monoclinic Hf₃Ge₂SiN₈ in Pm was studied in HSE06@PBE, where its calculated electronic band gap equals 3.32 eV. Within HSE03, trigonal YLaO₃ in P3m1 is found to have a calculated electronic band gap of 5.35 eV. Within DFT-LDA, Lu3ScAg4 in Im-3m (on the lattice of ScCd3Ag4) is found to have a calculated electronic band gap of 0.00 eV. MoO3 in Cmcm (at 4 GPa) was studied in GW (G₀W₀@PBE), where its calculated electronic band gap equals 0.59 eV. In the lab, MoO3 (orthorhombic alpha-MoO3, Pnma) at ambient pressure shows a band gap of 3.2 eV. Within LDA+SOC, tetragonal Cu₂BaAs₂ in I4/mmm (at 20 GPa) is found to have a calculated electronic band gap of 0.00 eV. Within PBE+D3(BJ), trigonal Ga₈TeSe₇ in P3m1 (+1% uniaxial strain along [11-20]) is found to have a calculated electronic band gap of 0.46 eV. cubic Hg₄Ni in Im3̄m (at 4.5 GPa) was studied in r2SCAN meta-GGA, where its calculated electronic band gap equals 0.00 eV. cubic ZrSr₂GeO₆ in Fm3̄m (at 5 GPa) was studied in DFT (PBE), where its calculated electronic band gap equals 4.43 eV. monoclinic SnSi₃O₈ in C2 (+3% uniaxial strain along [010]) was studied in HSE06@PBE, where its calculated electronic band gap equals 5.44 eV. Within PBE+D3(BJ), 1T-NbTe₂ in P3̄m1 (+3% biaxial strain in the (0001) plane) is found to have a calculated electronic band gap of 0.00 eV. Experiment gives unstrained NbTe2 (C2/m) a band gap of 0 eV (a metal, no gap). Within GW (G₀W₀@LDA), orthorhombic ZrHfO₄ in Cmmm (at 4 GPa) is found to have a calculated electronic band gap of 5.52 eV. tetragonal CdPtSeTe in P4/mmm was studied in optB88-vdW, where its calculated electronic band gap equals 0.00 eV. cubic IrSi in P2₁3 (+1% uniaxial strain along [001]) was studied in AM05, where its calculated electronic band gap equals 0.00 eV. Within r2SCAN meta-GGA, hexagonal Al₅Mo in P6₃22 (+2% uniaxial strain along [0001], other dimensions held) is found to have a calculated electronic band gap of 0.00 eV. monoclinic GeSiO₄ in C2 was studied in r2SCAN meta-GGA, where its calculated electronic band gap equals 5.00 eV. Within HSE06@PBE, trigonal Hg₂Pb₂S₃Se in P3m1 (at 3 GPa) (remark: doubtful: the step to a band edge, which was taken from another method's bands, may not hold here) is found to have a calculated electronic band gap of 1.13 eV.